DFT results

With r2SCAN+SOC, we obtain for ZrPt₈ in I4/mmm, tetragonal a volume of 15.7 Å³ per atom.
With rev-vdW-DF2, we obtain for LaScNi₂Sn₂ in P3̄m1, trigonal (external pressure of 2 GPa) a volume of 20.3 Å³ per atom.
With r²SCAN, we obtain for LuSc₃GaN₅ in R3m, rhombohedral a volume of 11.4 Å³ per atom.
With optB88-vdW, we obtain for Hf2ZrRh in P4/mmm (-0.8% uniaxial strain along [110]) a volume of 19.7 Å³ per atom.
Calculations on alpha-Ta (+1% axial strain in the [001] direction) with LDA yield a volume of 17.2 Å³ per atom. Measurements on unstrained Ta (Im-3m) find a volume of 18.06 Å³/atom (diffraction).
With r2SCAN+rVV10, we obtain for Sc3Ru2Cu in Cmmm a volume of 16.3 Å³ per atom.
Calculations on ThOI₂ in Cm, monoclinic with BEEF-vdW yield a volume of 31.1 Å³ per atom.
With PET-OMat-S (machine-learned potential), we obtain for BaAs₂ in C2/c, monoclinic a volume of 29.8 Å³ per atom. When BaAs2 (Pc) is measured, the volume is 28.99 Å³/atom (diffraction).
With GGA-PBEsol, we obtain for zinc-blende GaAs in F-43m a volume of 22.7 Å³ per atom. In the lab, it shows a volume of 22.59 Å³/atom (diffraction).
Calculations on Ni₂Ag₃ in R3̄m, rhombohedral with EAM (force field) yield a volume of 15.1 Å³ per atom.
With GGA-PBEsol, we obtain for La₄PAsBiSb in P2/m, monoclinic a volume of 30.8 Å³ per atom.
With SevenNet-l3i5 (machine-learned potential), we obtain for Sc₂InGa₃N₆ in Pm, monoclinic a volume of 10.9 Å³ per atom.
Calculations on ZrMoNi₂Ge₄ in P4mm, tetragonal with HSE yield a volume of 15.0 Å³ per atom.
With PET-OMAD-S (machine-learned potential), we obtain for TiWC in Pmn2₁, orthorhombic a volume of 12.3 Å³ per atom.
With r2SCAN+SOC, we obtain for HfInSeS in R3m, rhombohedral a volume of 25.0 Å³ per atom.
Calculations on LaSc₂RhZn₂ in I4mm, tetragonal with PET-MAD-S 1.6 (machine-learned potential) yield a volume of 20.2 Å³ per atom.
With rVV10, we obtain for WO₂Cl₂ in Pmc2₁, orthorhombic a volume of 24.0 Å³ per atom.
Calculations on HfZrIn in P4/nmm, tetragonal with HSE yield a volume of 23.2 Å³ per atom.
Calculations on CuAgAl₂Te₄ in I4̄, tetragonal with r²SCAN yield a volume of 29.0 Å³ per atom.
With r²SCAN, we obtain for ZrMoSi4C6 in Pmm2 a volume of 11.7 Å³ per atom.
Calculations on ZrNbCN in P4/mmm with SCAN+rVV10 yield a volume of 11.6 Å³ per atom.
Calculations on GeS in P2₁/m, monoclinic with rVV10 yield a volume of 24.8 Å³ per atom. As measured, GeS (Pnma) has a volume of 20.48 Å³/atom (diffraction).
Calculations on Si₃Se₄ in Pbam, orthorhombic (-0.8% axial strain in the [010] direction) with GGA-PBEsol yield a volume of 20.3 Å³ per atom.
Calculations on ZnHgSe₂ in Cm, monoclinic with Stillinger-Weber (force field) yield a volume of 25.3 Å³ per atom.